- ilmenite NaSbO3 (R-3), (11-20) surface, 10.7 Å film: DFT-LDA (remark: doubtful: it includes the strain energy of another functional's geometry) surface energy 1.34 J/m²
- Zr2CN (P-3m1), B dopant on a C site (site 2 of 2), substituted fraction x = 1/9: DFT (PBE) lattice parameter a 3.302 Å, length of lattice vector c 16.15 Å, average distance from the dopant site to its 6 nearest neighbors 2.374 Å, volume change per atom 0.616 %
- ZrTiSe4, ultrathin sheet: DFT (PBE) enthalpy of formation -1.22 eV per atom
- CdHgZnSe3 (Imm2), neutral vacant Hg site, pure-element reservoirs, 30-atom supercell: DFT (PBE) (remark: doubtful: it includes the strain energy of another functional's geometry) defect formation enthalpy ΔHf 1.58 eV
- NbW (Cmmm): WC volume 16.6 Å^3/atom
- W2SSe3 (P3m1), neutral vacant Se site (site 3 of 3), 24 atoms/cell: PBE+D3(BJ) calculated largest gap near EF 0.524 eV, calculated electronic gap between occupied and empty levels 0.524 eV
- L12 TiAl3 (Pm-3m): DFT (PBE) density of states N(E) averaged over approximately EF ± 0.4 eV 0.546 states/eV per atom, directionally averaged bare plasma frequency 5.894 eV, product of resistivity and electron mean free path, averaged over directions 9.311 10⁻¹⁶ Ω m²
- Ge2SiC(11-20) slab (R3m), film 3.5 angstroms in thickness: DFT-LDA valence band maximum below the vacuum level 5.04 eV
- Bi3SbS2Te4 (Cm), ultrathin sheet, 2-layer stack: PBEsol+D3(BJ) (remark: doubtful) E_vac − E_CBM 4.24 eV
- Mn3Ir, (0001)-cut slab, thickness of about 8 Å, with substitution of the outermost Mn by Al: DFT (PBEsol) work function Φ 4.74 eV
- CoNiAl2 (P2_1): PET-OMat-S (machine-learned potential) volume 12.2 Å^3/atom
- Ta, (111) film, about 10 Å thick, with Fe for the outermost Ta: DFT (PBE) density of states N(E) averaged over approximately EF ± 0.2 eV 1.434 states/eV per atom, spin polarisation in the vicinity of the Fermi level 9.63 %
- CoNiSi4 (R-3m), Cu dopant on a Ni site, substituted fraction x = 1/4: DFT (PBE) density of states N(E) averaged over approximately EF ± 0.4 eV 0.193 states/eV per atom
- hexagonal antiperovskite Ba3NBi(10-10) slab, film 20.2 angstroms in thickness: DFT (PBE) E_vac − E_CBM 2.58 eV
- Y2AsPO8 (I-4m2): DFT (PBEsol) density 4.557 g/cc, mean distance to the closest neighbouring atom 1.739 Å, lattice parameter a 6.985 Å, length of lattice vector c 6.149 Å, average distance from As to its 4 nearest neighbors 1.701 Å, average distance from P to its 4 nearest neighbors 1.555 Å
- HfVS4 (C2/m), ultrathin sheet, number of layers: 1: hybrid DFT (HSE06) net spin moment 0.17 μB/atom
- PbSn3O4 (Pmm2), ultrathin sheet, number of layers: 1: PBE+D3(BJ) enthalpy of formation -1.20 eV per atom
- TiSiC2 (P3m1), Bi dopant on a Si site (site 4 of 4), substituted fraction x = 1/12: LAK (remark: doubtful: it includes the strain energy of another functional's geometry) ΔE_sub 4.11 eV
- vulcanite (CuTe): PBE+D3(BJ) lattice parameter a 3.140 Å, unit cell dimension b 3.992 Å, length of lattice vector c 6.802 Å [measured: a = 3.154, b = 4.093, c = 6.962 Å (vulcanite, orthorhombic Pmmn, on the paper's own axes)]
- HfO2 (P4_2/nmc), neutral native Hf interstitial, +3% biaxial (001) strain, 24-atom supercell, O-rich conditions: DFT (PBE) (remark: doubtful: it includes the strain energy of another functional's geometry) defect formation enthalpy ΔHf 14.57 eV
- Ga6PNAs3Sb (Cm): DFT (r2SCAN) calculated Eg 0.00 eV
- NiFe (Pmma): DFT (r2SCAN) net spin moment 1.81 μB/atom [measured: NiFe (alloy, Fm-3m): saturation moment per atom 1.64 μB (magnetic induction)]
- diamond cubic Si (Fd-3m), (001) surface, 5.4 Å film, hydrogen-capped: DFT (PBEsol) E_vac − E_CBM 3.45 eV
- Pb2BiSb3O6S6 (P1): DFT (r2SCAN) density 6.047 g/cc, mean distance to the closest neighbouring atom 2.222 Å, lattice parameter a 5.967 Å, unit cell dimension b 8.121 Å, length of lattice vector c 8.295 Å, average distance from Sb to its 3 nearest neighbors 2.034 Å